First-principles data

[r2SCAN] niningerite (MgS), Se(S), 1/16 substitution: lattice parameter a = 5.221 Å, mean distance between the dopant and its 6 nearest neighbours = 2.662 Å, atomic volume change ΔΩ/Ω0 = 1.012 %
[PBE] full-Heusler Co₂MnGa: lattice parameter a = 5.730 Å; vs expt.: a = 5.767 Å (Heusler)
[rev-vdW-DF2] C (Fmmm): lattice parameter a = 2.466 Å, b = 4.269 Å, c-axis length = 6.679 Å; vs expt.: a = 2.456, b = 4.254, c = 6.696 Å (diffraction, on the paper's own axes)
[PBE+D3(BJ)] 3R-NbS₂: lattice parameter a = 3.299 Å, c-axis length = 17.64 Å, mass density = 4.704 g/cm^3, average nearest-neighbor distance = 2.465 Å, average interlayer spacing = 5.881 Å; vs expt.: a = 3.3, c = 17.92 Å (3R), density = 4.4 g/cm³ (rhombohedral, 298 K)
[PBE] C15 LuFe₂, Ru(Fe), 1/16 substitution: lattice parameter a = 7.167 Å, mean distance between the dopant and its 6 nearest neighbours = 2.583 Å, atomic volume change ΔΩ/Ω0 = 1.139 %
[PBE+D3(BJ)] ZrSnS2Se2 (Cm): lattice parameter a = 13.30 Å, b = 3.700 Å, c-axis length = 6.534 Å, mass density = 5.034 g/cm^3, average nearest-neighbor distance = 2.603 Å, β (conventional cell) = 117.5 degrees
[r2SCAN] S2 Se2 Te1 Zn5 (I-4m2), Al(Zn) (next to 4 S), Al doping level: 10%: lattice parameter a = 4.061 Å, c-axis length = 27.54 Å, mean distance between the dopant and its 4 nearest neighbours = 2.301 Å, atomic volume change ΔΩ/Ω0 = 1.055 %
[r2SCAN] InGa2Al3N6 (Pm): lattice parameter a = 5.537 Å, b = 3.188 Å, c-axis length = 7.829 Å